MACE-MPA-0 (machine-learned potential) run on InGaZnO4 (R3m) finished: atomic volume = 12 Å³ per atom
SevenNet-0 (machine-learned potential) run on Mg3Zn2CdO6 (P31m) finished: atomic volume = 13 Å³ per atom
PBEsol+D3(BJ) run on ordered Na0.5Li0.5H (P4/mmm, #123) finished: atomic volume = 10 Å³ per atom
DFT (PBE) run on Ni3Ga (Pm-3m) finished: atomic volume = 12 Å³ per atom
DFT-LDA run on Li2CdSiO4 (Pmn21, #31) finished: atomic volume = 11 Å³ per atom [experimental value: Li2CdSiO4 (Pnma): volume 11.11 Å³/atom (diffraction)]
PET-MAD-S 1.6 (machine-learned potential) run on ordered Al0.5Ga0.5N (P3m1, #156) finished: atomic volume = 11 Å³ per atom
r2SCAN meta-GGA run on hafnium tin sulfide (HfSnS4) (Imma, #74) finished: atomic volume = 23 Å³ per atom
MACE-MPA-0 (machine-learned potential) run on niobium aluminum nitride (NbAlN2) (P-3m1, #164) finished: atomic volume = 10 Å³ per atom